CsCl-type nickel monoaluminide by DFT-LDA -> C44 134.3 GPa, Poisson's ratio (Voigt–Reuss–Hill average) 0.308, polycrystalline longitudinal elastic wave velocity v_l 6.886 km s⁻¹, S-wave velocity of the polycrystalline material 3.628 km s⁻¹, Θ_D (elastic) 537.1 K [lab value: C44 = 112 GPa (B2, single crystal, 298 K), Poisson's ratio = 0.313 (polycrystal, 295 K)]
MgLu (space group R-3m) by PET-OMAD-S (machine-learned potential) -> C44 20.94 GPa, Poisson's ratio (Voigt–Reuss–Hill average) 0.286, polycrystalline longitudinal elastic wave velocity v_l 3.420 km s⁻¹, S-wave velocity of the polycrystalline material 1.871 km s⁻¹, Θ_D (elastic) 213.6 K
MgCdZnS3 (space group P3m1, trigonal) by PET-OMAD-S (machine-learned potential) -> C44 16.60 GPa, Poisson's ratio (Voigt–Reuss–Hill average) 0.353, polycrystalline longitudinal elastic wave velocity v_l 4.884 km s⁻¹, S-wave velocity of the polycrystalline material 2.326 km s⁻¹, Θ_D (elastic) 277.5 K
Ga2AlP2Sb (space group I-4m2, tetragonal) by PET-OMat-S (machine-learned potential) -> C44 47.22 GPa, Poisson's ratio (Voigt–Reuss–Hill average) 0.256, Vickers hardness (empirical model) 5.648 GPa, polycrystalline longitudinal elastic wave velocity v_l 5.276 km s⁻¹, S-wave velocity of the polycrystalline material 3.021 km s⁻¹, Θ_D (elastic) 348.2 K
NaCu2 (space group P6/mmm, hexagonal) by DFT (PBEsol) -> C44 23.75 GPa, direction-averaged Drude plasma frequency 6.454 eV, Drude plasma frequency for light polarized in the basal plane 7.099 eV, free-carrier plasma energy in the c direction 4.916 eV, direction-averaged ρλ 11.77 10⁻¹⁶ Ω m², ab-plane ρ × λ 9.659 10⁻¹⁶ Ω m²
defect chalcopyrite zinc aluminum telluride by PET-OMAD-S (machine-learned potential) -> C44 27.84 GPa, Poisson's ratio (Voigt–Reuss–Hill average) 0.241, polycrystalline longitudinal elastic wave velocity v_l 3.449 km s⁻¹, S-wave velocity of the polycrystalline material 2.014 km s⁻¹, Θ_D (elastic) 214.4 K
LiCu2 (space group P6/mmm, hexagonal) by PET-OMat-S (machine-learned potential) -> C44 2.77 GPa, Poisson's ratio (Voigt–Reuss–Hill average) 0.399
niobium monophosphide (space group I4_1md, tetragonal) by PET-OMAD-S (machine-learned potential) -> C44 91.18 GPa, Poisson's ratio (Voigt–Reuss–Hill average) 0.276, polycrystalline longitudinal elastic wave velocity v_l 6.753 km s⁻¹, S-wave velocity of the polycrystalline material 3.757 km s⁻¹, Θ_D (elastic) 498.9 K [lab value: C44 = 109 GPa (tetragonal non-centrosymmetric, single crystal, 77 K, ultrasound pulse-echo)]
Ga2PAs (space group R-3m, rhombohedral) by GFN1-xTB (tight binding) -> C44 36.02 GPa, Poisson's ratio (Voigt–Reuss–Hill average) 0.319, polycrystalline longitudinal elastic wave velocity v_l 4.630 km s⁻¹, S-wave velocity of the polycrystalline material 2.388 km s⁻¹, Θ_D (elastic) 298.3 K
TaZr2C2N (space group P3m1, trigonal) by PET-OMAD-S (machine-learned potential) -> C44 179.9 GPa, Poisson's ratio (Voigt–Reuss–Hill average) 0.243, polycrystalline longitudinal elastic wave velocity v_l 6.884 km s⁻¹, S-wave velocity of the polycrystalline material 4.013 km s⁻¹, Θ_D (elastic) 581.7 K
ilmenite cadmium metastannate (space group R-3, rhombohedral) by PET-OMAD-S (machine-learned potential) -> C44 27.74 GPa, largest normal-mode wavenumber at the simulation cell's Brillouin-zone center 588.2 cm-1, Poisson's ratio (Voigt–Reuss–Hill average) 0.365, polycrystalline longitudinal elastic wave velocity v_l 5.216 km s⁻¹, S-wave velocity of the polycrystalline material 2.406 km s⁻¹, Θ_D (elastic) 343.1 K [lab value: CdSnO3 (perovskite structure, Pnma): longitudinal speed of sound = 6.33 km/s (polycrystal), transverse speed of sound = 3.38 km/s (polycrystal)]
In3GaN4 (space group P-4m2, tetragonal) by PET-OMAD-S (machine-learned potential) -> C44 80.42 GPa, Poisson's ratio (Voigt–Reuss–Hill average) 0.320, Vickers hardness (empirical model) 8.679 GPa, polycrystalline longitudinal elastic wave velocity v_l 5.657 km s⁻¹, S-wave velocity of the polycrystalline material 2.913 km s⁻¹, Θ_D (elastic) 399.1 K
niobium monoarsenide (space group I4_1md, tetragonal) by DFT (PBEsol) -> C44 93.27 GPa, Poisson's ratio (Voigt–Reuss–Hill average) 0.271, polycrystalline longitudinal elastic wave velocity v_l 6.134 km s⁻¹, S-wave velocity of the polycrystalline material 3.437 km s⁻¹, Θ_D (elastic) 441.6 K [lab value: Debye temperature = 450 K (Weyl semimetal phase, single crystal, calorimetric, thermal relaxation calorimetry)]
B1 lutetium monosulfide by r2SCAN meta-GGA -> C44 25.37 GPa, direction-averaged Drude plasma frequency 7.370 eV, direction-averaged ρλ 9.400 10⁻¹⁶ Ω m², Poisson's ratio (Voigt–Reuss–Hill average) 0.299, polycrystalline longitudinal elastic wave velocity v_l 4.492 km s⁻¹, S-wave velocity of the polycrystalline material 2.403 km s⁻¹
rock salt titanium(IV) carbide (space group Fm-3m, cubic) by DFT (PBEsol) -> C44 174.7 GPa, Poisson's ratio (Voigt–Reuss–Hill average) 0.211, polycrystalline longitudinal elastic wave velocity v_l 10.19 km s⁻¹, S-wave velocity of the polycrystalline material 6.166 km s⁻¹, Θ_D (elastic) 944.8 K [lab value: C44 = 178.8 GPa, Poisson's ratio = 0.19, longitudinal speed of sound = 10.12 km/s (ceramic, ultrasonic pulse-echo), transverse speed of sound = 6.1 km/s (ceramic, 96% dense, pulse-echo ultrasonic), Debye temperature = 860 K (calorimetric)]
MgCdSe2 (space group P3m1, trigonal) by PET-OMAD-S (machine-learned potential) -> C44 11.03 GPa, Poisson's ratio (Voigt–Reuss–Hill average) 0.378, polycrystalline longitudinal elastic wave velocity v_l 3.775 km s⁻¹, S-wave velocity of the polycrystalline material 1.673 km s⁻¹, Θ_D (elastic) 187.0 K
Ge3Sn (space group P-4m2) by DFT (PBEsol) -> C44 45.71 GPa, Poisson's ratio (Voigt–Reuss–Hill average) 0.241, Vickers hardness (empirical model) 5.554 GPa, polycrystalline longitudinal elastic wave velocity v_l 4.450 km s⁻¹, S-wave velocity of the polycrystalline material 2.599 km s⁻¹, Θ_D (elastic) 290.9 K
indium trifluoride (space group R-3c, rhombohedral) by PET-OMAD-S (machine-learned potential) -> C44 33.84 GPa, Poisson's ratio (Voigt–Reuss–Hill average) 0.095, polycrystalline longitudinal elastic wave velocity v_l 3.116 km s⁻¹, S-wave velocity of the polycrystalline material 2.084 km s⁻¹, Θ_D (elastic) 273.0 K
InBNSb (space group R3m) by PET-OMAD-S (machine-learned potential) -> C44 26.33 GPa, Poisson's ratio (Voigt–Reuss–Hill average) 0.304, polycrystalline longitudinal elastic wave velocity v_l 4.896 km s⁻¹, S-wave velocity of the polycrystalline material 2.596 km s⁻¹, Θ_D (elastic) 335.9 K
AlNbRu2 (space group P4/mmm) by MACE-MPA-0 (machine-learned potential) -> C44 107.3 GPa, Poisson's ratio (Voigt–Reuss–Hill average) 0.304, polycrystalline longitudinal elastic wave velocity v_l 6.846 km s⁻¹, S-wave velocity of the polycrystalline material 3.631 km s⁻¹, Θ_D (elastic) 490.4 K
SnSi3 (space group P3m1) by DFT (PBEsol) -> C44 35.77 GPa, Poisson's ratio (Voigt–Reuss–Hill average) 0.261, Vickers hardness (empirical model) 6.331 GPa, polycrystalline longitudinal elastic wave velocity v_l 5.979 km s⁻¹, S-wave velocity of the polycrystalline material 3.402 km s⁻¹, Θ_D (elastic) 394.4 K
B2 rhodium aluminide by DFT-LDA -> C44 123.8 GPa, Poisson's ratio (Voigt–Reuss–Hill average) 0.301, polycrystalline longitudinal elastic wave velocity v_l 6.605 km s⁻¹, S-wave velocity of the polycrystalline material 3.521 km s⁻¹, Θ_D (elastic) 499.3 K
Sc2AlN3 (space group I4/mmm, tetragonal) by PET-OMAD-S (machine-learned potential) -> C44 179.8 GPa, Poisson's ratio (Voigt–Reuss–Hill average) 0.185, polycrystalline longitudinal elastic wave velocity v_l 10.04 km s⁻¹, S-wave velocity of the polycrystalline material 6.243 km s⁻¹, Θ_D (elastic) 940.8 K
WMo2Pt (space group P4/mmm, tetragonal) by PET-OMat-S (machine-learned potential) -> C44 157.1 GPa, Poisson's ratio (Voigt–Reuss–Hill average) 0.336, polycrystalline longitudinal elastic wave velocity v_l 5.038 km s⁻¹, S-wave velocity of the polycrystalline material 2.504 km s⁻¹, Θ_D (elastic) 334.3 K